HISS run on WRh2Co in No. 40 finished: net magnetic moment = 0.40 μB/atom
r2SCAN run on Mo2CoNi in No. 139 finished: density of states within about 0.4 eV of the Fermi level = 0.701 states/eV per atom, spin polarisation near the Fermi level = 24.96 %, largest spin moment on one atom = 1.318 μB, orbital moment of the most magnetic element = 0.052 μB
PBEsol run on Co2AgSn in No. 123 finished: bulk modulus = 167 GPa
SevenNet-l3i5 (machine-learned potential) run on LuLa3O in No. 221 finished: volume = 27.4 Å³/atom
PBEsol run on CrB-type YGe finished: density of states within about 0.4 eV of the Fermi level = 0.510 states/eV per atom
MN15-L run on YPd2SiP in No. 107 finished: calculated band gap = 0.00 eV
HSE06 run on Nb2C in P-3m1 (remark: doubtful: it includes the strain energy of another functional's geometry) finished: formation energy = -0.68 eV/atom; vs lab value: Nb2C (cph metal sublattice): formation enthalpy -195 kJ/mol (298 K)
LAK run on Hg4SrBi2 in No. 166 finished: density of states within about 0.4 eV of the Fermi level = 0.328 states/eV per atom
PET-OMAD-S (machine-learned potential) run on Ta4Nb2Mo3W3 in R-3m, 1 + 1 superlattice finished: bulk modulus = 224 GPa
PBEsol run on RbLaS2 in No. 166 finished: volume = 29.7 Å³/atom; vs lab value: volume 30.54 Å³/atom (293 K, diffraction)
PBEsol run on L12 Pt3Ag in No. 221 finished: volume = 15.3 Å³/atom; vs lab value: volume 14.83 Å³/atom (diffraction)
r2SCAN run on SnSi2Ge2C in No. 6, (1+1) SL finished: mean distance from Ge to its nearest neighbour = 2.234 Å, mean distance from Si to its nearest neighbour = 2.177 Å
SevenNet-0 (machine-learned potential) run on NiPtGe4 in No. 10, (1+1) SL finished: elastic Debye temperature = 207.4 K
HISS run on HfTiNb4 in No. 38, (1+1) SL finished: density of states within about 0.4 eV of the Fermi level = 1.042 states/eV per atom
r2SCAN run on Tl2Ag2SeS in No. 99, (1+1) SL finished: volume = 24.9 Å³/atom
PET-OMat-S (machine-learned potential) run on SmInTeSe in No. 160, (1+1) SL finished: shear modulus (Hill average) = 18.57 GPa, Young's modulus (Hill average) = 45.89 GPa, highest zone-centre vibration of the computed cell = 144.7 cm⁻¹, Poisson's ratio (Hill average) = 0.235, longitudinal speed of sound in a polycrystal = 3.000 km/s, transverse speed of sound in a polycrystal = 1.765 km/s